Calculated properties

[rSCAN] ZrNbTi₂Ge₄ in Pmmm, m/n superlattice, m = 1, n = 1: theoretical E_gap = 0.00 eV
[PET-OMat-S (machine-learned potential)] Mn₂RhCo in Fm3̄m: volume = 12.9 Å3/atom
[PBE] Mg2Si in Fm-3m: volume = 21.6 Å3/atom; vs experiment: volume = 21.34 Å³/atom (diffraction)
[PBEsol] Ni₂Cu₂AlIn in P3m1, m/n superlattice, m = 1, n = 1: theoretical E_gap = 0.00 eV
[PET-OMAD-S (machine-learned potential)] AgAu in P4/nmm, 4 + 4 superlattice: volume = 16.8 Å3/atom
[PBEsol] WFe2Al in Fm-3m: DOS near EF (about ±0.4 eV) = 0.730 states/eV per atom, spin polarization near EF = 61.22 %, largest atomic spin magnetic moment = 0.514 μB
[LDA] InGaSeTe, two-dimensional (2D) nanosheet (remark: doubtful): EA = 4.83 eV
[PW91] simple hexagonal Sn: DOS near EF (about ±0.4 eV) = 0.502 states/eV per atom
[HSE06@PBE] PtS₂, two-dimensional (2D) nanosheet, double layer, interlayer rotation 180°, S over a subsurface S site (remark: doubtful): ionization potential = 6.26 eV
[MACE-MPA-0 (machine-learned potential)] AlGaSb₂ in P3m1, m/n superlattice, m = 2, n = 2: volume = 29.8 Å3/atom
[PET-OMat-S+D3(BJ) (machine-learned potential)] MoWS₃Se in P3m1, m/n superlattice, m = 1, n = 1: volume = 18.1 Å3/atom
[PBEsol] Co₂PdPtNi₂ in P3m1, m/n superlattice, m = 1, n = 1: formation energy per atom = 0.05 eV atom⁻¹
[HSE06@PBE] Hf₂N₂IBr, two-dimensional (2D) nanosheet, bilayer, one layer rotated by 180°, I directly above N (remark: doubtful): EA = 4.29 eV
[PBEsol] KLaBi in Imm2: volume = 36.4 Å3/atom
[rev-vdW-DF2] SnSb₂Te₄, two-dimensional (2D) nanosheet, parallel-stacked bilayer with Te directly above non-interfacial Te: lattice parameter a = 4.351 Å, nearest-neighbor distance averaged over all atoms = 3.078 Å, geometric thickness (center to center of the outermost atoms) = 24.99 Å, centre-to-centre interlayer spacing = 13.87 Å
[PBE+D3(BJ)] WSSe, sheet, two layers, turned 180°, Se over S (remark: doubtful): EA = 4.68 eV